Simulation summary

epsilon-FeSi-type nickel monosilicide (001) (4.5 Å slab) was studied in PBEsol, where its density of states within about 0.2 eV of the Fermi level equals 0.324 states/eV per atom.
When bulk CuGaSe2 (chalcopyrite, I-42d) is measured, the band gap is 1.67 eV. chalcopyrite copper gallium diselenide (110) (5.9 Å slab) was studied in PW91, where its calculated band gap equals 0.67 eV.
NbW2 (100) (I4/mmm) (6.4 Å slab) was studied in PBE, where its density of states within about 0.2 eV of the Fermi level equals 0.928 states/eV per atom.
Within GFN1-xTB (tight binding), ordered W0.25Mo0.75S0.25Se1.75 (P3m1) is found to have a calculated widest gap near the Fermi level of 0.579 eV and a calculated gap between filled and empty levels of 0.579 eV.
Neutral interstitial Si (Si_i) in ordered Sn0.125Si0.375Ge0.5 (P-4m2) (supercell size: 32 atoms) was studied in PBE, where its calculated gap between filled and empty levels equals 0.000 eV.
Within r2SCAN, the (100) surface of ZrGa3 (I4/mmm) (3.9 Å film) (remark: doubtful: it includes the strain energy of another functional's geometry) is found to have a surface energy of 1.53 J/m2.
Within PBE, neutral interstitial Ta (Ta_i) in beta-ditantalum nitride (supercell size: 27 atoms) (remark: doubtful: the result may have an error that comes from the set-up or the analysis) is found to have a largest shift of a host atom of 1.939 Å.
Within PBEsol, a (001) film of NiY (~11 Å thick, outermost Ni replaced by Cr) is found to have a work function of 3.29 eV.
When Al12W (Im-3) is measured, a = 7.58 Å (powder diffraction). Al12W (Im-3) was studied in PBE, where its lattice constant a equals 7.592 Å.
A (001) film of AuNiSn (thickness: approx. 12 Å) was studied in PBEsol, where its lattice constant a equals 4.032 Å, its mean distance to the nearest neighbour equals 2.651 Å and its height between the outermost atoms equals 9.908 Å.
Within BLYP+D3, ordered RbMgBr1.5I1.5 (P-6m2) is found to have an elastic Debye temperature of 155.5 K.
Within PBE, ordered Sb2Se1.5Te1.5 (C2/m) is found to have a formation energy of -0.18 eV/atom.
Measurements on BaS2 (C2/c) find an optical gap of 2.7 eV (give or take 0.1, taken as an indirect gap, at room temperature, from a Tauc plot of transmittance, on a polycrystalline film). Within PBE0, BaS2 (C2/c) is found to have a calculated band gap of 3.34 eV.
Within LDA, a N substitutional on O (N_O) (site 2 of 3) in CrO3 (chromium trioxide) (Ama2) (1 out of 24) is found to have a calculated gap between filled and empty levels of 0.881 eV.
Within PBE, CoFe (11-20) (R-3m) (3.8 Å slab) is found to have a density of states within about 0.2 eV of the Fermi level of 1.087 states/eV per atom, a spin polarisation near the Fermi level of -75.57 % and a largest spin moment on one atom of 2.901 μB.
As measured, bulk Ru (P63/mmc) has a band gap of 0 eV (a metal, no gap). A (10-10)-oriented surface of Ru (ruthenium) (18.6 Å slab) was studied in r2SCAN, where its calculated band gap equals 0.00 eV.
Within PET-MAD-S 1.6 (machine-learned potential), a Sn substitutional on Pb (Sn_Pb) in Ge2PbSi (R3m) (1 out of 7) is found to have a substitution energy of -0.56 eV.
Within PBEsol, a Co substitutional on Pd (Co_Pd) in PdTi2Zn (P4/mmm) (doped at 1 in 8, biaxially strained by -1% in the (001) plane) is found to have a lattice constant a of 3.157 Å, a lattice constant c of 5.996 Å, a mean distance from the doped site to its 14 nearest neighbours of 2.846 Å and a change in volume per atom of -0.697 %.
The (001) surface of Cu2Sb-type MnAlGe (P4/nmm) (17.5 Å film) was studied in PW91, where its density of states within about 0.2 eV of the Fermi level equals 0.467 states/eV per atom, its spin polarisation near the Fermi level equals -17.14 % and its largest spin moment on one atom equals 2.035 μB.
Within PET-OMat-S (machine-learned potential), AsGa6P2Sb3 (P31m) is found to have a volume of 25.9 Å³/atom.
Within PBE, K3NaSe2 (P-4m2) is found to have a mean electronic relative permittivity of 3.474.
Within PBE, C3HfTa2 (110) (I4/mmm) (9.0 Å slab) (remark: doubtful: it includes the strain energy of another functional's geometry) is found to have a surface energy of 1.53 J/m2.
Experiment gives InSe (phase not stated) a formation enthalpy of -118 kJ/mol (powder, 298.15 K, uncertainty 13 kJ/mol, auxiliary data not documented, oxygen combustion calorimetry). epsilon-indium monoselenide (P-6m2) was studied in PBE+D3, where its formation energy equals -0.54 eV/atom.
ClMg2P (11-20) (P3m1) (9.9 Å slab) was studied in PBE, where its electron affinity equals 3.55 eV.
Within PET-MAD-S 1.6 (machine-learned potential), the (010) surface of Mo2AsP (Pmc21) (19.2 Å film) is found to have a surface energy of 2.40 J/m2.
As measured, ZrO2 (P21/c) has a formation enthalpy of -1101 kJ/mol, or -3.802 eV per atom (at 298.15 K). ZrO2 (zirconia) (C2/m) was studied in revPBE (remark: doubtful: it includes the strain energy of another functional's geometry), where its formation energy equals -3.26 eV/atom.
Al3CuTi2 (Cm) was studied in LDA, where its density of states within about 0.4 eV of the Fermi level equals 0.725 states/eV per atom.
Within vdW-DF-C09, the neutral H interstitial (H_i) in Pb2Se3Sn (P2/m) (24-atom supercell, elemental reference states) (remark: doubtful: it includes the strain energy of another functional's geometry) is found to have a formation energy of 1.26 eV.
Within LDA, 2H-tantalum disulfide (P63/mmc) is found to have a density of states within about 0.2 eV of the Fermi level of 0.735 states/eV per atom.
Within PBE, Pt2Mo-type Ni2V (010) (Immm) (5.3 Å slab) is found to have a density of states within about 0.2 eV of the Fermi level of 1.466 states/eV per atom, a spin polarisation near the Fermi level of 20.20 % and a largest spin moment on one atom of 0.819 μB.
Within PBEsol, ordered In0.8Ga0.2P0.8As0.2 (010) (Cm) (8.2 Å slab) is found to have a mean distance to the nearest neighbour of 2.464 Å, a distance between the film's outermost nuclei of 7.101 Å and a shortest distance between two atoms of 2.324 Å.
Al5InN3P3 (P1) was studied in LDA, where its volume equals 15.2 Å³/atom.